{"formula": "hexagonal V3Ti3GeSi2", "sg": "P-62m, No. 189", "case": "lattice fixed to that of Ti3Co3GeSi2", "xc": "PBE", "nearest-neighbor distance averaged over all atoms [Å]": 2.425, "average of the 12 shortest interatomic distances from the V site [Å]": 2.645}
{"formula": "rhombohedral CuNiMn2Sb2", "sg": "R3m, No. 160", "xc": "PBE", "magnetic moment per atom [μB/atom]": 1.5}
{"formula": "BC8 Ge", "case": "pressurized to 4 GPa", "lab value": "Ge (diamond type, Fd-3m) at ambient pressure: highest zone-centre phonon 301 cm⁻¹ (Raman scattering)", "xc": "PBEsol", "remark": "without LO-TO splitting", "maximum zone-center phonon frequency (no LO-TO splitting) [1/cm]": 280}
{"formula": "BiSeCl", "sg": "Pnma", "xc": "PBE", "minimum optical phonon frequency ω_min at the Γ point (imaginary modes negative) [1/cm]": 17.05, "direction-averaged optical dielectric constant": 6.105, "directionally averaged long-wavelength refractive index": 2.471}
{"formula": "tetragonal ZnCd2S2Se", "sg": "I-4m2, No. 119", "case": "+1% (001) biaxial strain", "xc": "r2SCAN", "total energy per atom referenced to zero strain [meV atom⁻¹]": 0.740, "average in-plane stress (tensile positive) [GPa]": 0.549}
{"formula": "NaLiTaNbO6", "sg": "R3", "xc": "SevenNet-l3i5 (machine-learned potential)", "minimum optical phonon frequency ω_min at the Γ point (imaginary modes negative) [1/cm]": 116.8}
{"formula": "cubic ZrBaO3", "case": "+2.4% uniaxial deformation along [111]", "lab value": "unstrained ZrBaO3 (cubic perovskite, Pm-3m): band gap 5.3 eV", "xc": "PBEsol", "computed band gap Eg [eV]": 3.1}
{"formula": "monoclinic GeHf2N4", "sg": "P21/m, No. 11", "xc": "PBE", "remark": "doubtful", "directional harmonic mean hole mass ⟨1/mh*⟩⁻¹ [m_e]": 1.352}
{"formula": "Mn2CoPtNi4", "sg": "Pmm2", "xc": "PET-OMat-S (machine-learned potential)", "G_Hill [GPa]": 89.08, "E_VRH [GPa]": 226.0, "Poisson's ratio νH in the Hill approximation": 0.269, "longitudinal wave velocity of the polycrystalline aggregate [km s⁻¹]": 5.194, "transverse wave speed cT in a polycrystalline solid [km s⁻¹]": 2.921, "elastic Debye temperature θD [K]": 423.8}
{"formula": "trigonal Pb3SSe2", "sg": "P-3m1, No. 164", "xc": "MACE-MPA-0 (machine-learned potential)", "remark": "without LO-TO splitting", "maximum zone-center phonon frequency (no LO-TO splitting) [1/cm]": 225}
{"formula": "hexagonal ZnCdSe2", "sg": "P63mc, No. 186", "case": "+1.5% (0001) biaxial strain", "xc": "PET-OMat-S (machine-learned potential)", "remark": "without LO-TO splitting", "maximum zone-center phonon frequency (no LO-TO splitting) [1/cm]": 218}
{"formula": "tetragonal TiBaO2S", "sg": "P4/mmm, No. 123", "xc": "PBEsol", "atomic volume [Å³ per atom]": 16}
{"formula": "H2TaNbSe6", "sg": "Fm-3m", "case": "at 4 GPa", "xc": "r2SCAN", "atomic volume [Å³ per atom]": 24}
{"formula": "Fe3Co2Ni", "sg": "Cmmm", "xc": "PBE", "density of electronic states g(E) within roughly 0.2 eV on either side of the Fermi level [states/eV per atom]": 0.981, "spin polarization ratio near the Fermi energy [%]": -71.95, "largest local spin magnetic moment μ_spin [μ_B]": 2.803}
{"formula": "tetragonal Ga3PAs2", "sg": "I-4m2, No. 119", "case": "lattice fixed to that of In3PAs2", "xc": "PBE", "remark": "doubtful", "G_Hill [GPa]": 27.58, "E_VRH [GPa]": 54.07, "C11 [GPa]": 55.49, "C12 [GPa]": -4.74, "C13 [GPa]": 0.75, "C33 [GPa]": 51.55}
{"formula": "bcc Na", "lab value": "band gap 0 eV (bcc, a metal, no gap)", "xc": "WC+SOC", "computed band gap Eg [eV]": 0.0}
{"formula": "NbTe2", "case": "2D form", "xc": "PBEsol", "WF [eV]": 5.1}
{"formula": "rhombohedral TiBaO3", "case": "+1% uniaxial deformation along [0001]", "lab value": "unstrained TiBaO3 (P4mm): electronic permittivity 5.8 (square of refractive index); unstrained TiBaO3 (perovskite, P4mm): refractive index 2.4; unstrained TiBaO3 (tetragonal, P4mm): size of the birefringence 0.055 (single crystal, 298 K, negative, n_c - n_a = -0.055)", "xc": "PBE", "minimum optical phonon frequency ω_min at the Γ point (imaginary modes negative) [1/cm]": 152.8, "direction-averaged optical dielectric constant": 5.425, "directionally averaged long-wavelength refractive index": 2.329, "extraordinary minus ordinary refractive index": -0.152}
{"formula": "tetragonal Pt2ThSi2", "sg": "I4/mmm, No. 139", "case": "-3.6% biaxial strain in (100), no Poisson relaxation", "xc": "LDA", "density of electronic states g(E) within roughly 0.2 eV on either side of the Fermi level [states/eV per atom]": 0.455}
{"formula": "rhombohedral NbGaS4", "sg": "R-3m, No. 166", "xc": "WC", "computed band gap Eg [eV]": 0.0}
{"formula": "YLuAl2O6", "sg": "I-42m", "case": "at 10 GPa", "xc": "PET-OMat-S (machine-learned potential)", "atomic volume [Å³ per atom]": 10}
{"formula": "rhombohedral Si3GeO8", "sg": "R-3, No. 148", "case": "+1.5% (0001) biaxial strain", "xc": "CHGNet 0.3.0 (machine-learned potential)", "total energy per atom referenced to zero strain [meV atom⁻¹]": 4.632, "average in-plane stress (tensile positive) [GPa]": 5.522}
{"formula": "γ-FeTiH2", "sg": "Cmmm, No. 65", "case": "-2.4% (001) biaxial strain", "xc": "PBE", "density of electronic states g(E) within roughly 0.2 eV on either side of the Fermi level [states/eV per atom]": 0.662, "largest local spin magnetic moment μ_spin [μ_B]": 0.000, "total energy per atom referenced to zero strain [meV atom⁻¹]": 8.688, "average in-plane stress (tensile positive) [GPa]": -9.290}
{"formula": "trigonal YLaS3", "sg": "P3m1, No. 156", "xc": "PBE", "atomic volume [Å³ per atom]": 25}
{"formula": "MgCu2-type W2Zr", "lab value": "volume 18.40 Å³/atom (diffraction)", "xc": "PW91", "atomic volume [Å³ per atom]": 19}
{"formula": "c-BAs", "case": "-2.4% (001) biaxial strain", "xc": "LAK", "total energy per atom referenced to zero strain [meV atom⁻¹]": 17.42, "average in-plane stress (tensile positive) [GPa]": -8.535}
{"formula": "monoclinic KO3Cl", "sg": "P21/m, No. 11", "lab value": "volume 17.05 Å³/atom (diffraction)", "xc": "PET-MAD-S 1.6+D3(BJ) (machine-learned potential)", "atomic volume [Å³ per atom]": 17}
{"formula": "rhombohedral GeSi4C5", "sg": "R3m, No. 160", "case": "pressurized to 3 GPa", "xc": "GFN1-xTB (tight binding)", "remark": "doubtful: it relaxed to a cell whose proportions differ from the given one's by over 8%", "computed band gap Eg [eV]": 0.0}
{"formula": "orthorhombic Sb2S", "sg": "Cmce, No. 64", "case": "pressurized to 4 GPa", "xc": "PBEsol", "length of lattice vector a [Å]": 3.728, "b lattice parameter [Å]": 13.47, "lattice parameter c [Å]": 10.93, "crystal density [g/cm^3]": 6.669, "nearest-neighbor distance averaged over all atoms [Å]": 2.649, "minimum distance from Sb to its nearest neighbors [Å]": 2.530}
{"formula": "monoclinic AgAuPt2", "sg": "P2/m, No. 10", "case": "shear strain of +5.4% between the [010] and [001] directions", "xc": "PBEsol", "remark": "doubtful", "average vF [10⁵ m/s]": 6.234}
{"formula": "hexagonal ZnS", "case": "starting prototype: wurtzite", "lab value": "volume 19.81 Å³/atom (diffraction)", "xc": "PBEsol", "atomic volume [Å³ per atom]": 19}
{"formula": "FeCoB", "sg": "Ima2", "case": "+1.5% biaxial strain in the (001) plane", "xc": "PBEsol", "magnetic moment per atom [μB/atom]": 1.0}